Calculated properties

Crystal & Symmetry & Case & observed & Functional & Remark & Result \\
\hline
cubic perovskite lead metastannate & Pm3̄m & - & PbSnO3 (Fd-3m): volume 15.39 Å³/atom (diffraction) & LAK & - & V/N 14 Å³ per atom \\
Sr2LaNbO6 & Amm2 & - & - & DFT-LDA & - & heat of formation -3.2 eV per atom \\
sodium ferrite (NaFeO₂) & C2/m & uniaxial [001] strain of +2% & unstrained NaFeO2 (Pna21): volume 13.60 Å³/atom (diffraction) & GGA-PBEsol & - & V/N 11 Å³ per atom \\
CoF2 & P42/mnm & -1.5% biaxial strain in the (001) plane & - & GGA-PBEsol & - & magnetic moment per atom 0.0 μB/atom \\
IrPt & R-3m & - & - & MACE-MPA-0 (machine-learned potential) & - & V/N 15 Å³ per atom \\
Al₁₀Ba₁₀InPb & Pmm2 & - & - & GGA-PBEsol & - & heat of formation -0.3 eV per atom \\
GaInN₂ & P3m1 & - & - & PET-OMAD-S (machine-learned potential) & without LO-TO splitting & highest phonon wavenumber at q = 0 (without LO–TO splitting) 640 cm⁻¹ \\
AsNaSeTe & R3m & - & - & GGA-PBE & - & electron effective mass m* 0.13 m_e \\